compound & space group & system & method & remark & result & measured \\
\hline
tetragonal Al5SiS4 & No. 87 & - & HISS & - & calculated band gap 0.00 eV & - \\
cubic Fe3Zn & No. 225 & - & PBEsol+SOC & - & density of states within about 0.2 eV of the Fermi level 1.014 states/eV per atom; largest spin moment on one atom 2.306 μB; largest orbital moment on one atom, in size 0.073 μB & - \\
orthorhombic VSTe & No. 24 & - & AM05 & doubtful: it includes the strain energy of another functional's geometry & formation energy -0.19 eV per atom & - \\
vacancy-ordered double perovskite cesium tellurium bromide & No. 225 & - & DFT (r2SCAN) & - & density 4.271 g/cm³; mean distance to the nearest neighbour 2.988 Å; lattice constant a 11.07 Å; mean distance from the Te site to its 6 nearest neighbours 2.724 Å & a = 10.919 Å (cubic) \\
chalcopyrite silver aluminum selenide & - & +1.6% axial strain in the [110] direction & hybrid DFT (HSE06) & - & volume 24.8 Å³ per atom & unstrained AgAlSe2 (I-42d): volume = 23.83 Å³/atom (diffraction) \\
D019 Ti3Sn & No. 194 & -0.75% axial strain in the [0001] direction & DFT (r2SCAN) & - & mean transverse strain 0.189 % & - \\
orthorhombic Cs2Rh2NiS4 & No. 63 & - & SCAN+rVV10 & - & net magnetic moment 0.22 μB per atom & - \\
trigonal lead metavanadate & No. 162 & - & B3LYP & - & calculated band gap 1.61 eV & PbV2O6 (Pnma): band gap = 2.6 eV \\
orthorhombic scandium disilicide & No. 63 & - & hybrid DFT (HSE06) & - & density of states within about 0.2 eV of the Fermi level 0.302 states/eV per atom; shear modulus (Hill average) 78.67 GPa; Young's modulus (Hill average) 185.9 GPa; Poisson's ratio (Hill average) 0.182; longitudinal speed of sound in a polycrystal 7.749 km/s; transverse speed of sound in a polycrystal 4.832 km/s & - \\
tetragonal Co4Cu5 & No. 139 & - & SevenNet-0 (machine-learned potential) & - & lowest optical phonon at the zone centre (negative if imaginary) 124.3 cm⁻¹ & - \\
monoclinic BaSrPb2Te4 & No. 10 & - & DFT (LDA) & - & mean electron effective mass 0.19 electron masses & - \\
rhombohedral CuPtAl12 & No. 148 & - & MACE-MPA-0 (machine-learned potential) & - & volume 15.7 Å³ per atom & - \\
HgCoS2 & R-3m & - & PBEsol+DMFT & - & largest lasting moment of a d shell in the paramagnet 0.129 μB; largest instantaneous moment of a d shell 1.337 μB; mass enhancement of the quasiparticles 1.150 & - \\
rhombohedral Co3PtCu & No. 160 & P = 5 GPa & EAM (force field) & - & volume 11.7 Å³ per atom & - \\
trigonal Sc4Sb2GeP & No. 164 & - & HISS & - & density of states within about 0.2 eV of the Fermi level 0.255 states/eV per atom & - \\
CaMgAl2O5 & Cm & - & MACE-MPA-0 (machine-learned potential) & - & formation energy -3.03 eV per atom & - \\